| Crystal | Space group | System | measured | Theory | Remark | Result |
|---|---|---|---|---|---|---|
| SO2 | P1, triclinic | pressure: 1 GPa | SO2 (Aea2) at ambient pressure: volume = 18.45 Å³/atom (143 K, diffraction) | PET-MAD-S 1.6+D3(BJ) (machine-learned potential) | - | volume 17 Å³/atom |
| MnCo2 | Fd-3m | - | - | DFT (r2SCAN) | - | volume 12 Å³/atom |
| WSTe | R3m | -0.5% biaxial strain in the (0001) plane | - | HSE06+D3(BJ) | - | theoretical band gap 1.1 eV |
| Ru2ZnAl3 | Cmmm, orthorhombic | - | - | DFT (r2SCAN) | - | energy of formation -0.6 eV/atom |
| CsKSe | P4/nmm, tetragonal | same cell size and shape as CsKS | - | DSH | - | theoretical smallest direct gap 4.275 eV |
| Cs4Au2PSb | Amm2, orthorhombic | - | - | DFT-PBEsol | - | transverse speed of sound in a polycrystal 0.938 km/s; elastic Debye temperature 94.35 K |
| Cu3Au-type Au3Li | - | same cell size and shape as Au3Cu | - | DFT-PBEsol | - | lowest optical phonon at the zone centre (negative if imaginary) 94.72 cm⁻¹; electron-phonon coupling constant λ 0.234; electrons' mean free path at 300 K 22.16 nm |
| BiSb3Nb4O16 | P1, triclinic | - | - | N12 | doubtful: the cell isn't fully relaxed | volume 14 Å³/atom |
| Cd5S3Te2 | C2, monoclinic | - | - | MVS | - | mean electron mass 0.17 m_e |
| Sc2PdGa3 | P3m1, trigonal | - | - | DFT (r2SCAN) | - | energy of formation -0.8 eV/atom |
| PbC2O4 | C2/c, monoclinic | same cell size and shape as SnC2O4 | - | rVV10 | - | lowest optical phonon at the zone centre (negative if imaginary) 64.25 cm⁻¹ |
| MgCdHg3Se5 | R3m | - | - | DFT-PBEsol | - | energy of formation -0.5 eV/atom |
| HgPtCl6 | C2/m, monoclinic | uniaxial strain ε = +1.5% along [001] | - | RS-DDH | - | theoretical smallest direct gap 3.178 eV |
| LiNiAl2 | Fm-3m, cubic | - | - | r2SCAN+rVV10 | - | volume 12 Å³/atom |
| Ca2MnO3 | Immm, orthorhombic | - | - | DFT (r2SCAN) | - | lowest optical phonon at the zone centre (negative if imaginary) 176.5 cm⁻¹ |
| CdIr2Ge2 | I4/mmm | - | - | DFT-PBEsol | - | density 12.41 g/cm³; mean distance to the nearest neighbour 2.569 Å; lattice constant a 4.189 Å; lattice constant c 9.793 Å; mean distance from the Cd site to its 16 nearest neighbours 3.207 Å |
| Bi3SbSe3Te3 | R3m, rhombohedral | - | - | sX-LDA | - | theoretical smallest direct gap 0.532 eV |
| Ga2S2Te | I4_1md, tetragonal | uniaxial strain ε = +1.5% along [100] | - | DFT-PBEsol | - | static permittivity 10 |
| BaHN | Pnma | - | - | DFT-PBEsol | - | bulk modulus 26 GPa |
| Mg6Te5S | Pm, monoclinic | - | - | DFT-PBEsol | - | mean electronic relative permittivity 5.484; long-wavelength refractive index (mean over directions) 2.342 |
| MgYPdGa | F-43m, cubic | - | - | hybrid DFT (HSE06) | - | energy of formation -0.7 eV/atom |
| VFeCoSi | F-43m | on the lattice of VFeCoGa | - | DFT-PBEsol | - | density of states within about 0.2 eV of the Fermi level 0.546 states/eV per atom; mean Fermi velocity 1.927 10⁵ m/s; spin polarisation near the Fermi level 84.05 %; largest spin moment on one atom 1.089 μB |
| ZrCoNiZn | F-43m, cubic | uniaxial strain ε = +1% along [111] | - | hybrid DFT (HSE06) | - | volume 14 Å³/atom |
| IrCoGeSi | Pmn21 | - | - | DFT (r2SCAN) | - | energy of formation -0.4 eV/atom |